We ran optB88-vdW on Ca2HfTiO6 (P4/mbm) and found that its total energy with respect to the I4/m-ordered phase is 4.277 meV/atom.
When C10H9N3 (P-1) is calculated with r2SCAN+D3(BJ) (remark: doubtful), the conduction-band effective mass is 5.04 m₀.
We ran DFT (PBEsol) on Sr2YScCu4Zn4 (C2/m) (on the lattice of Sr2YScAu4Zn4) and found that its density of states N(E) averaged over approximately EF ± 0.4 eV is 0.733 states/eV per atom.
We ran DFT-LDA on In2Ga3AsSb4 (R3m) (remark: doubtful: it includes the strain energy of another functional's geometry) and found that its formation energy is -0.14 eV per atom.
We ran DFT (PBEsol) on LuCuO3 (Pm-3m) and found that its Poisson's ratio νH in the Hill approximation is 0.319, its longitudinal acoustic velocity (polycrystalline average) is 5.884 km s⁻¹, its transverse acoustic velocity vT in polycrystalline form is 3.033 km s⁻¹ and its Debye temperature from elastic constants is 465.0 K.
When In2S2Te (Immm) is calculated with TM, the volume is 26.5 Å3/atom.
We ran GAM on Hf4InAl (Cmmm) (on the lattice of Hf4InSn) and found that its density of states N(E) averaged over approximately EF ± 0.2 eV is 0.573 states/eV per atom.
We ran rSCAN on pyrite-type MgSe2 and found that its hole effective mass (harmonic mean over directions) is 0.754 m₀.
When 1T-VSe2 (P-3m1) (at 0.5 GPa) is calculated with r2SCAN+rVV10, the density of states N(E) averaged over approximately EF ± 0.2 eV is 0.519 states/eV per atom, the mean magnitude of the group velocity on the Fermi surface is 1.747 10⁵ m/s, the spin polarization around the Fermi energy is 83.82 % and the largest atomic spin magnetic moment is 1.319 μ_B.
When MoFeIr2 (Pmmm) is calculated with r2SCAN meta-GGA (remark: not the ground state), the Poisson's ratio νH in the Hill approximation is 0.277, the longitudinal acoustic velocity (polycrystalline average) is 5.561 km s⁻¹, the transverse acoustic velocity vT in polycrystalline form is 3.087 km s⁻¹ and the Debye temperature from elastic constants is 424.2 K.
When Y2Al3BN6 (R3) is calculated with r2SCAN meta-GGA (remark: doubtful), the conduction-band effective mass is 0.37 m₀.
When Rh3Zn (Imm2) (-1.5% biaxial strain in the (100) plane) is calculated with r2SCAN meta-GGA (remark: doubtful), the strain energy is 9.016 meV/atom.
We ran DSH on NaCrSe2 (P-3m1) (at 4.5 GPa) and found that its magnetic moment is 0.75 μB/atom. In the lab, NaCrSe2 (R-3m) at ambient pressure shows a saturation moment per atom of 0.75 μB (single crystal, in a saturating field, 2 K, SQUID magnetometry).
We ran DFT (PBEsol) on Sr2Cu2MgO2Se2 (I4/mmm) and found that its calculated minimum direct energy gap is 1.225 eV.
We ran r2SCAN+D3(BJ) on N (P-1) (at 1 GPa) and found that its hole effective mass (harmonic mean over directions) is 4.338 m₀.
We ran r2SCAN meta-GGA on Pd6NiBi (P4/mmm) (+2% [001] uniaxial strain, lateral dimensions fixed) and found that its magnetic moment is 0.26 μB/atom.